DFT results

- Ni2Pt2Co3Mo (space group P-4m2, no. 115), under 4 GPa pressure: r²SCAN atomic volume 12.3 Å³/atom
- AlIrTiSr (space group F-43m, no. 216): PBEsol atomic volume 17.8 Å³/atom
- Ca2AuO2I (space group R-3m), -0.75% biaxial strain in the (10-10) plane: PBEsol atomic volume 20.7 Å³/atom
- Ni7Co (space group Fm-3m, no. 225): MEAM (force field) atomic volume 11.0 Å³/atom
- CoLa3O (space group Pm-3m, no. 221): r²SCAN atomic volume 25.0 Å³/atom
- PtPd2Ti3Ge2Si (space group Amm2, no. 38), +2% strain applied along the [001] axis: PET-OMat-S (machine-learned potential) atomic volume 15.6 Å³/atom
- InAl3N3As (space group Cm): PET-OMat-S (machine-learned potential) atomic volume 17.0 Å³/atom
- Au3Sr4Sb (space group I4/mmm, no. 139), under biaxial strain of -2% in the (001) plane: PET-OMAD-S (machine-learned potential) atomic volume 27.2 Å³/atom
- Pd2IrGe4 (space group P-1, no. 2), -1% strain applied along the [001] axis: r²SCAN atomic volume 16.7 Å³/atom
- MoP2 (space group Cmc21, no. 36), under 6 GPa pressure: HSE06 atomic volume 14.0 Å³/atom
- GaNi2La (space group P63/mmc, no. 194): HISS atomic volume 18.0 Å³/atom
- Ga2In2P3As (space group Pm, no. 6): PBEsol atomic volume 23.4 Å³/atom
- Ti7Nb6 (space group R-3m): r²SCAN atomic volume 18.1 Å³/atom
- Ni5Mo (space group P-62m, no. 189), under 10 GPa pressure: OFR2 atomic volume 10.7 Å³/atom
- Hg2SeTe (space group I-42m, no. 121): Stillinger-Weber (force field) atomic volume 30.8 Å³/atom
- AuBaO2 (space group Cmmm, no. 65): PBEsol (remark: doubtful: two programs disagree under PBEsol) atomic volume 17.3 Å³/atom
- SnCdRb2Te4 (space group I-42m, no. 121): r²SCAN atomic volume 37.4 Å³/atom
- PdMoWV (space group P4mm, no. 99), P4mm ordering, 29% unlike pairs: r²SCAN atomic volume 14.9 Å³/atom
- In3Al2As5 (space group R3m): PET-OMat-S (machine-learned potential) atomic volume 27.1 Å³/atom
- Ca2BiInS5 (space group Cmc21): PBEsol atomic volume 22.7 Å³/atom
- InGa3N3Sb (space group Cm), -2.4% biaxial strain in the (001) plane: r²SCAN atomic volume 18.3 Å³/atom
- SiO2 (space group Ama2, no. 40), under 12 GPa pressure: r²SCAN atomic volume 11.6 Å³/atom [lab value: SiO2 (P3221) at ambient pressure: volume = 12.56 Å³/atom (diffraction)]
- InCuTe2 (space group Pmn21, no. 31): PET-MAD-S 1.6 (machine-learned potential) atomic volume 30.4 Å³/atom [lab value: InCuTe2 (I-42d): volume = 29.33 Å³/atom (diffraction)]
- NiIrMo2Si2 (space group F-43m, no. 216), under 8 GPa pressure: PET-OMat-S (machine-learned potential) atomic volume 15.1 Å³/atom